Q: What does DFT-r2SCAN give for NiPdRu<sub>2</sub>Si<sub>2</sub> (space group P4/mmm)?
A: The elastic stiffness c33 is 337.4 GPa, the elastic stiffness c44 is 98.91 GPa, the Poisson's ratio ν<sub>H</sub> in the Hill approximation is 0.316, the longitudinal sound velocity v<sub>l</sub> (polycrystalline) is 6.076 km/s, the polycrystalline transverse sound velocity is 3.153 km/s and the Debye temperature from elastic constants is 450.2 K.

Task: estimate the DFT-r2SCAN result for L10 PtFe (space group P4/mmm) (remark: not the ground state).
Answer: magnetization M 0.00 μ_B/atom
Experiment gives it a net moment of 1.7 μB/atom.

Task: estimate the PET-MAD-S 1.6 (machine-learned potential) result for In<sub>3</sub>Pd<sub>2</sub>Y<sub>3</sub> (space group P-62m) (-1.6% (0001) biaxial strain).
Answer: atomic volume 23.1 Å³ per atom

Task: estimate the DFT-HSE06 result for Ag2Zn2AlGaSe6 (space group P1) (-4.5% uniaxial strain along [010]).
Answer: length of lattice vector a 7.149 Å, unit-cell edge length b 6.780 Å, lattice parameter c 7.270 Å, D<sub>calc</sub> 5.288 g/cm3, nearest-neighbor distance averaged over all atoms 2.428 Å and minimum first-shell coordination distance d<sub>min</sub> of Ag 2.631 Å

Q: What does DFT-r2SCAN give for CoPd<sub>4</sub> (space group I4/mmm) (↑↑↓ spin order)?
A: The magnetization M is 0.25 μ_B/atom.

Task: estimate the HSE06+D3(BJ) result for C<sub>52</sub>H<sub>46</sub>O<sub>4</sub> (space group P-1) (under 4 GPa).
Answer: calculated direct band gap 2.605 eV

Task: estimate the HSE12s result for Au<sub>2</sub>Pd<sub>6</sub>V (space group C2/m).
Answer: magnetization M 0.39 μ_B/atom

Q: What does MACE-MPA-0 (machine-learned potential) give for RhSn<sub>4</sub> (space group P3<sub>1</sub>21) (-1% (11-20) biaxial strain)?
A: The atomic volume is 23.3 Å³ per atom.

Q: What does DFT-r2SCAN give for AsMoO<sub>2</sub>Sr (space group P4/mmm)?
A: The atomic volume is 16.5 Å³ per atom.

Task: estimate the PBEsol+DMFT result for CMgTi<sub>3</sub> (space group Pm-3m).
Answer: largest persistent d-electron local moment in the paramagnet 0.141 μB, largest instantaneous d-shell moment m<sub>inst</sub> 1.643 μB and quasi-particle mass in units of the bare band mass 1.208

Q: What does DFT-r2SCAN give for Ga<sub>2</sub>GeO<sub>5</sub> (space group Pnnm) (under 5 GPa)?
A: The calculated direct band gap is 3.344 eV.

Task: estimate the DFT-r2SCAN result for B<sub>2</sub>LaRe<sub>2</sub> (space group I4/mmm).
Answer: calculated band gap 0.00 eV

Q: What does DFT-PBEsol give for AuScSe2 (space group P3m1) (remark: doubtful: the cell is unstable against strain in DFT)?
A: The elastic stiffness c11 is 67.42 GPa, the elastic stiffness c12 is 87.73 GPa, the elastic stiffness c13 is 70.47 GPa, the elastic stiffness c33 is 104.0 GPa and the elastic stiffness c44 is 6.36 GPa.

Q: What does SevenNet-l3i5 (machine-learned potential) give for Lu2Ni4InSi3 (space group P-4m2)?
A: The isotropic shear modulus μ (Hill approximation) is 38.08 GPa, the Young's modulus (Voigt–Reuss–Hill average) is 104.5 GPa, the elastic stiffness c11 is 178.1 GPa, the elastic stiffness c12 is 107.8 GPa, the elastic stiffness c13 is 118.0 GPa and the elastic stiffness c33 is 174.2 GPa.

Q: What does rev-vdW-DF2 give for Al<sub>2</sub>Se<sub>5</sub> (space group C2/m)?
A: The calculated direct band gap is 1.501 eV.

Q: What does SevenNet-0 (machine-learned potential) give for Ag<sub>4</sub>Cu<sub>3</sub>Pd (space group C2/m)?
A: The isotropic shear modulus μ (Hill approximation) is 24.87 GPa, the Young's modulus (Voigt–Reuss–Hill average) is 69.10 GPa, the Poisson's ratio ν<sub>H</sub> in the Hill approximation is 0.389, the longitudinal sound velocity v<sub>l</sub> (polycrystalline) is 3.756 km/s, the polycrystalline transverse sound velocity is 1.599 km/s and the Debye temperature from elastic constants is 215.6 K.

Task: estimate the DFT-r2SCAN result for L12 Co<sub>3</sub>Ti (under biaxial strain of +3% in the (110) plane, other dimensions fixed) (remark: doubtful).
Answer: calculated band gap 0.00 eV

Q: What does PBEsol+DMFT give for Fe<sub>6</sub>Ge<sub>4</sub>Si<sub>2</sub>Ti (space group P6/mmm) (uniaxially strained by +3% along [1-100], zero transverse strain)?
A: The largest persistent d-electron local moment in the paramagnet is 0.961 μB, the largest instantaneous d-shell moment m<sub>inst</sub> is 1.904 μB and the quasi-particle mass in units of the bare band mass is 2.225.

Q: What does DFT-HSE06 give for Lu<sub>6</sub>N<sub>2</sub>O<sub>3</sub> (space group C2/m) (+0.75% (100) biaxial strain)?
A: The density of states within about 0.4 eV of the Fermi energy is 0.289 states/eV per atom.

Q: What does DFT-r2SCAN give for Al7NP6 (space group R3m)?
A: The formation energy is -0.71 eV per atom.

Q: What does PET-OMat-S (machine-learned potential) give for Mg<sub>2</sub>Mo<sub>4</sub>NiRh<sub>5</sub> (space group I4/mmm) (+1% (001) biaxial strain)?
A: The strain energy per atom is 2.422 meV/atom and the average in-plane stress (tensile positive) is 2.577 GPa.

Q: What does DFT-PBEsol give for NbSi<sub>8</sub>Ta<sub>6</sub>Zr<sub>3</sub> (space group P1)?
A: The atomic volume is 16.1 Å³ per atom.

Q: What does rev-vdW-DF2 give for Ge<sub>4</sub>SeTe<sub>3</sub> (space group Pmc2<sub>1</sub>) (+1.5% (001) biaxial strain)?
A: The calculated band gap is 0.55 eV.

Task: estimate the DFT-PBEsol result for GaSbSeTe<sub>2</sub> (space group C2).
Answer: density of states within about 0.2 eV of the Fermi energy 0.233 states/eV per atom